According to r²SCAN and r²SCAN+rVV10, MgCd3Te4 (Amm2) has a refractive indices for light polarised (along a) of 2.597, a refractive indices for light polarised (along b) of 2.589 and a refractive indices for light polarised (along c) of 2.589.
According to r²SCAN, Cu3NbSe2S2 (Cmm2) has a refractive indices for light polarised (along a) of 2.584, a refractive indices for light polarised (along b) of 2.548 and a refractive indices for light polarised (along c) of 2.551.
At the r²SCAN level, BiGa2Al(BO3)4 (C2) shows a refractive indices for light polarised (at θ = 43° from z and φ = 0° from x) of 1.840, a refractive indices for light polarised (at θ = 47° from z and φ = 180° from x) of 1.932 and a refractive indices for light polarised (along b) of 1.938.
According to r²SCAN, ordered In₀.₅Al₀.₅P (#122) has a refractive indices for light polarised (across c) of 2.913 and a refractive indices for light polarised (along c) of 2.866. Experiment gives In0.5Al0.5P (alloy, F-43m) a refractive index of 2.9251 (film, at 1735.21 nm, spectroscopic ellipsometry at 1.735 µm).
According to r²SCAN, Ba(PF₆)₂ (#1) has a refractive indices for light polarised (at θ = 29° from z and φ = −172° from x) of 1.388, a refractive indices for light polarised (at θ = 61° from z and φ = 0° from x) of 1.396 and a refractive indices for light polarised (at θ = 86° from z and φ = 92° from x) of 1.403.
According to r²SCAN, Zn₂SnSe₄ (#121) has a refractive indices for light polarised (across c) of 2.657 and a refractive indices for light polarised (along c) of 2.697.
At the r²SCAN and r²SCAN+rVV10 level, Mg₂CdSeS₂ (#36) shows a refractive indices for light polarised (along a) of 2.101, a refractive indices for light polarised (along b) of 2.104 and a refractive indices for light polarised (along c) of 2.129.
According to r²SCAN and r²SCAN+rVV10, ordered W₀.₅Mo₀.₅Te₂ (#35) has a refractive indices for light polarised (along a) of 4.231, a refractive indices for light polarised (along b) of 2.732 and a refractive indices for light polarised (along c) of 4.197.
According to r²SCAN and r²SCAN+rVV10, Bi₂OSF₂ (#26) has a refractive indices for light polarised (along a) of 2.589, a refractive indices for light polarised (along b) of 2.227 and a refractive indices for light polarised (along c) of 2.449.
At the r²SCAN level, Ag(C₈H₆ON₄S)(PF₆) (#8) shows a refractive indices for light polarised (at θ = 17° from z and φ = 0° from x) of 1.626, a refractive indices for light polarised (at θ = 73° from z and φ = 180° from x) of 1.776 and a refractive indices for light polarised (along b) of 1.861.
At the r²SCAN level, Ca₂Sn₃O₈ (#186) shows a refractive indices for light polarised (across c) of 1.916 and a refractive indices for light polarised (along c) of 1.737.
At the r²SCAN level, La₃YSc₄O₁₂ (#6) shows a refractive indices for light polarised (along b) of 2.111, a refractive indices for light polarised (at θ = 19° from z and φ = 180° from x) of 2.139 and a refractive indices for light polarised (at θ = 71° from z and φ = 0° from x) of 2.156.